Calculations on Zr$_{2}$Ag$_{3}$ (space group No. 139) (non-spin-polarized) with DFT (r2SCAN) yield a cell volume per atom of 19.4 Å³/atom. With r²SCAN+rVV10, we obtain for L21 Pd$_{2}$TiAl a cell volume per atom of 14.8 Å³/atom. Calculations on AuCN (gold cyanide) (space group No. 160) with r²SCAN+D4 yield a cell volume per atom of 18.4 Å³/atom. Calculations on HfPt$_{2}$ (space group No. 139) with DFT (r2SCAN) yield a cell volume per atom of 17.2 Å³/atom. With DFT (PBEsol), we obtain for Sr$_{2}$Mg$_{2}$Rh (space group No. 11) a cell volume per atom of 30.2 Å³/atom. Calculations on CaTi$_{3}$Sb$_{4}$ (space group No. 69) with DFT (PBEsol) yield a cell volume per atom of 21.7 Å³/atom. With DFT (r2SCAN), we obtain for TiPt$_{3}$ (space group No. 139) a cell volume per atom of 15.1 Å³/atom. Experiment gives TiPt3 (P-3m1) a volume of 14.61 Å³/atom (diffraction). Calculations on K$_{4}$SeS (space group No. 123) with DFT (r2SCAN) yield a cell volume per atom of 35.8 Å³/atom.